Computed values

* CaSe (P6₃/mmc, hexagonal): r²SCAN bulk modulus B 51 GPa [lab value: CaSe (Fm-3m): bulk modulus = 51 GPa (equation of state)]
* PdIn14Ge6S28 (P-1): r2SCAN, harmonic minimum optical phonon frequency at q = 0 (r2SCAN, imaginary given as negative) -19 cm^-1, r2SCAN wavenumber of the highest optical mode at Γ excluding the non-analytical term 326 cm^-1, min. cell-doubling phonon freq. (r2SCAN, imaginary as negative) -20 cm^-1, r2SCAN imaginary soft-mode frequency (most negative value, 0 if none) -20 cm^-1, maximum phonon frequency (r2SCAN) 329 cm^-1
* Ga₃BAs₄(103) slab (I-42m, tetragonal): r²SCAN (remark: may be polar) E_surf 0.97 J/m²
* SrPb2S3 (Immm): r2SCAN+rVV10 magnetic moment 0.00 Bohr magnetons per atom